Calculated properties

| compound | symmetry | case | method | formation enthalpy [eV/atom] | observed |
|---|---|---|---|---|---|
| hexagonal lanthanum manganite | P6<sub>3</sub>cm | - | r2SCAN+U | -2.90 | LaMnO3 (Pnma): formation enthalpy -1425 kJ/mol (298.15 K, experimental standard enthalpy) |
| orthorhombic Ag1 Cr1 Cu1 Fe1 O4 | Pmm2 | - | r2SCAN+U | -1.46 | - |
| orthorhombic Ru3 Si1 | Pnma | - | r²SCAN | -0.17 | - |
| V5MoO12 | I41md | - | r2SCAN+U | -2.38 | - |
| tetragonal Al1 Cu5 O4 | P4/mmm | - | r²SCAN | -0.91 | - |
| AgInO(AsO4) | Pnma | no spin | r2SCAN+rVV10 | -1.23 | - |
| pyroxene-type BiGaO<sub>3</sub> | - | - | r2SCAN+rVV10 | -1.73 | - |
| GeSbSe4 | Pm | - | r2SCAN+rVV10 | -0.20 | - |